optB86b-vdW gives Ag2Ga2SSe3 in R3m (remark: doubtful: it includes the strain energy of another functional's geometry) a formation energy of -0.06 eV atom⁻¹.
GW (G0W0@r²SCAN) predicts that cubic CaF2 has a theoretical bandgap of 10.81 eV. In experiments on it, the band gap is 12.0 eV.
SevenNet-0 (machine-learned potential) gives Pt6InSi in P4/mmm, no. 123 a C44 of 38.20 GPa, an isotropic Poisson ratio (VRH) of 0.439, a longitudinal sound velocity vl (polycrystalline) of 3.899 km/s, a transverse elastic wave velocity in the polycrystal of 1.291 km/s and a Debye temperature from elastic wave velocities of 174.5 K.
r²SCAN gives Li2Hg2PSb in R3m, no. 160 (uniaxially strained by -0.5% along [1-100]) an a-axis lattice constant of 4.521 angstrom, a unit-cell parameter c of 22.24 angstrom, a mass per unit volume of 7.159 g/cm^3, a mean nearest-neighbour distance of 2.677 angstrom, a minimum first-shell coordination distance d_min of Hg of 2.617 angstrom and a maximum first-shell Hg–neighbour separation r_max of 3.152 angstrom.
rMS-RPBEl predicts that Ag5Cu3 in P4/mmm (+0.75% uniaxial strain along [110]) has a DOS within ~0.2 eV of EF of 0.277 states/eV per atom.
HSE06 gives In2CuGa3O6 in C2/m a volume per atom of 12.2 Å³ per atom.
HSE06 predicts that Ni2SnPbO6 in R3, no. 146 has a theoretical bandgap of 2.08 eV.
PET-OMat-S (machine-learned potential) gives In7P2As2Sb3 in R3m, no. 160 (uniaxially strained by -1.2% along [0001]) a volume per atom of 31.4 Å³ per atom.
vdW-DF3-opt1 predicts that NaBeP in P63/mmc has a volume per atom of 16.9 Å³ per atom.
PET-MAD-S 1.6+D3(BJ) (machine-learned potential) gives ScInN2 in R3m, no. 160 (biaxially strained by -0.5% in the (0001) plane) a volume per atom of 14.8 Å³ per atom.
PBEsol gives Ca4Mg4SnGe3 in I4mm, no. 107 a formation energy of -0.56 eV atom⁻¹.
LDA predicts that TaCuAl4 in P4/mmm, no. 123 has a volume per atom of 17.2 Å³ per atom.
r²SCAN gives In4Sn2TeS in I-4, no. 82 (lattice fixed to that of Ga4Sn2TeS) a mean nearest-neighbour distance of 2.546 angstrom and an average nearest-neighbor distance at the 4-coordinate In site of 2.614 angstrom.
LDA gives Ti2TaMoSi4 in Pmm2, no. 25 a DOS within ~0.2 eV of EF of 0.522 states/eV per atom.
PBEsol+DMFT gives NbAs in I41md a largest long-lived d-shell local moment in the paramagnetic state of 0.051 Bohr magnetons, a maximum short-time (τ = 0) d-shell moment of 1.731 Bohr magnetons and a mass enhancement m*/m of 1.093.
PBEsol predicts that SrRh3Ga2 in P6/mmm, no. 191 has a formation energy of -0.63 eV atom⁻¹.